DFT-PBE predicts that La₂CaO₄ in R3̄m has a calculated E_gap of 3.74 eV.

DFT-HSE06 predicts that wurtzite-derived BeCN₂ has a calculated E_gap of 6.91 eV.

DFT-HSE06 gives K₃SeS₂ in Immm a calculated E_gap of 2.35 eV.

DFT-HSE06 gives MgTlBi in Pnma a calculated E_gap of 0.24 eV.

DFT-r2SCAN gives Cs₂C₂O₅ in P2₁ a calculated E_gap of 5.55 eV.

DFT-HSE06 gives WO₂Cl₂ (tungsten(VI) dichloride dioxide) in Pmc2₁ a calculated E_gap of 3.26 eV. As measured, WO2Cl2 (Cc) has a band gap of 2.8 eV (UV-vis diffuse reflectance).

DFT-HSE06 gives Ni(CN)2 in Fmm2 a calculated E_gap of 4.46 eV. When Ni(CN)2 (I41/amd) is measured, the band gap is 2.0 eV (powder, diffuse reflectance edge).

DFT-r2SCAN gives CdNaP in P6₃/mmc a calculated E_gap of 0.77 eV.

DFT-HSE06 gives KCN (potassium cyanide) in R3m a calculated E_gap of 7.23 eV.

DFT-HSE06 predicts that LiZnIn3P4 in P-4m2 has a calculated E_gap of 1.48 eV.

r2SCAN+rVV10 gives SnS₄ in P1̄ a calculated E_gap of 0.95 eV.

DFT-HSE06 predicts that Sr3BrCl5 in P3m1 has a calculated E_gap of 6.29 eV.

DFT-r2SCAN predicts that CoLuGe in Pnma has a calculated E_gap of 0.00 eV.

DFT-r2SCAN predicts that EuIr4Ge2 in Cmmm has a calculated E_gap of 0.00 eV.

DFT-HSE06 gives Rb2SnH6 in Fm-3m a calculated E_gap of 2.42 eV.

DFT-PBE gives orthorhombic NiPrO₃ (remark: 4f levels left out) a calculated E_gap of 0.00 eV.

DFT-HSE06 gives Hf₂ON₂ in Pbcn a calculated E_gap of 3.04 eV.

r2SCAN+rVV10 predicts that SnRhY in P6̄2m has a calculated E_gap of 0.00 eV.

DFT-r2SCAN predicts that pyrochlore Os₂Hg₂O₇ has a calculated E_gap of 0.00 eV.

DFT-HSE06 predicts that AlGaCs₂H₄ in Amm2 has a calculated E_gap of 1.51 eV.

DFT-HSE06 predicts that NaSbO₂ (sodium antimonite) in C2/c has a calculated E_gap of 2.64 eV.

DFT-HSE06 predicts that RbInH2 in Pnma has a calculated E_gap of 2.00 eV.

r2SCAN+rVV10 predicts that Ge₂AsTe₂ in R3̄m has a calculated E_gap of 0.00 eV.

DFT-r2SCAN predicts that WK₂O₃S in C2/m has a calculated E_gap of 3.87 eV.